{"formula": "BaGe2", "sg": "Pnma", "case": "K substituting for Ba (9-fold site), 1 in 16", "measured": "undoped BaGe2 (orthorhombic, Pnma): band gap = 1.0 eV", "xc": "HSE", "calculated widest gap near the Fermi level [eV]": 0.990, "calculated gap between filled and empty levels [eV]": 0.000}
{"formula": "tetragonal SrTiO3", "sg": "I4/mcm", "case": "Ba substituting for Ti, 1 in 8", "measured": "undoped SrTiO3 (perovskite, I4/mcm): band gap = 3.26 eV (single crystal, 3 K, optical absorption)", "xc": "r²SCAN", "calculated widest gap near the Fermi level [eV]": 1.623, "calculated gap between filled and empty levels [eV]": 0.173}
{"formula": "In₅ScN₆", "sg": "P3m1, No. 156", "xc": "HSE", "calculated widest gap near the Fermi level [eV]": 1.210, "calculated gap between filled and empty levels [eV]": 1.210}
{"formula": "zinc-blende MgSe", "sg": "F-43m", "measured": "band gap = 4.05 eV (zinc blende, 300 K)", "xc": "GW (G0W0@r2SCAN)", "calculated widest gap near the Fermi level [eV]": 4.208, "calculated gap between filled and empty levels [eV]": 4.208}
{"formula": "ScY₃O₆", "sg": "Cmc2₁, No. 36", "xc": "DSH", "calculated widest gap near the Fermi level [eV]": 6.842, "calculated gap between filled and empty levels [eV]": 6.842}
{"formula": "Y₂S₂Se", "sg": "Immm, No. 71", "case": "P atom occupying a S lattice site, 1 out of 14", "xc": "HSE", "calculated widest gap near the Fermi level [eV]": 1.254, "calculated gap between filled and empty levels [eV]": 1.070, "net spin moment of the cell [μB]": 1, "largest spin moment on one atom [μB]": 0.548}
{"formula": "Zn₇S₅Te₂", "sg": "P1, No. 1", "xc": "r²SCAN", "calculated widest gap near the Fermi level [eV]": 1.427, "calculated gap between filled and empty levels [eV]": 1.427}
{"formula": "TiGeTe₄", "case": "neutral antisite Te on the Ti sublattice in a sheet, periodic cell with 36 atoms", "xc": "HSE", "calculated widest gap near the Fermi level [eV]": 0.956, "calculated gap between filled and empty levels [eV]": 0.956}
{"formula": "Zn₄STe₃", "sg": "R3m, No. 160", "case": "neutral antisite Zn on the Te sublattice (site 3 of 3), periodic cell with 32 atoms", "xc": "MS-B86bl", "remark": "doubtful", "calculated widest gap near the Fermi level [eV]": 0.243}
{"formula": "Al₇P₆As", "sg": "Imm2, No. 44", "case": "neutral P vacancy (site 1 of 3), periodic cell with 28 atoms", "xc": "r²SCAN", "remark": "doubtful", "calculated widest gap near the Fermi level [eV]": 0.557}
{"formula": "InGeS₃", "case": "Te atom occupying a S lattice site in a sheet, 4.17% Te-doped", "xc": "HSE", "calculated widest gap near the Fermi level [eV]": 2.526, "calculated gap between filled and empty levels [eV]": 2.526}
{"formula": "Zn₃BeTe₄", "sg": "P3m1, No. 156", "case": "Al atom occupying a Be lattice site, 1 out of 4", "xc": "HSEsol", "calculated widest gap near the Fermi level [eV]": 1.333, "calculated gap between filled and empty levels [eV]": 0.000}